First-principles data

PET-OMAD-S+D3(BJ) (machine-learned potential) run on MgSnO₂ in P4mm finished: mean atomic volume = 15.8 Å³/atom
PET-MAD-S 1.6 (machine-learned potential) run on Zn2STe in P3m1 finished: mean atomic volume = 23.9 Å³/atom
MACE-MPA-0 (machine-learned potential) run on Ni₃Ru₃MoTi in P4mm finished: mean atomic volume = 13.2 Å³/atom
PET-OMat-S (machine-learned potential) run on SbAgSn2Al2 in P-6m2 finished: mean atomic volume = 23.2 Å³/atom
PBE run on VWO₄ in Cmmm, no spin finished: mean atomic volume = 10.6 Å³/atom
MACE-MPA-0 (machine-learned potential) run on CoRuSi₄ in R3̄m (remark: doubtful: it relaxed to a cell whose proportions differ from the given one's by over 8%) finished: mean atomic volume = 14.0 Å³/atom
MACE-MPA-0 (machine-learned potential) run on Mg3ZnSi2O8 in R-3m finished: mean atomic volume = 9.9 Å³/atom
rev-vdW-DF2 run on β-BiI, -0.5% biaxial strain in the (100) plane finished: mean atomic volume = 40.3 Å³/atom [experimental value: unstrained BiI (C2/m): volume 39.78 Å³/atom (diffraction)]
SevenNet-l3i5 (machine-learned potential) run on Bi2FeAlO6 in P4/mmm, at 1.5 GPa finished: mean atomic volume = 11.3 Å³/atom
PBE run on α-LiFeO2-type InLiO₂, -2% uniaxial strain along [001] finished: mean atomic volume = 11.4 Å³/atom
PBE run on chalcopyrite MgSiP₂, -1.5% biaxial strain in the (001) plane finished: mean atomic volume = 21.0 Å³/atom [experimental value: unstrained MgSiP2 (I-42d): volume 20.65 Å³/atom (diffraction)]
SevenNet-0 (machine-learned potential) run on Zn₃Cd₃Se₂Te₄ in P3m1, +3% uniaxial strain along [1-100] finished: mean atomic volume = 31.0 Å³/atom
LDA run on MgCuO2 in P3m1 (remark: doubtful) finished: mean atomic volume = 11.2 Å³/atom
r2SCAN run on RuMo in P6̄m2 finished: mean atomic volume = 14.5 Å³/atom
PET-OMat-S (machine-learned potential) run on Ga₂TeS in R3̄m finished: mean atomic volume = 22.3 Å³/atom
MACE-MPA-0 (machine-learned potential) run on SnK₂F₄ in I4/mmm finished: mean atomic volume = 22.2 Å³/atom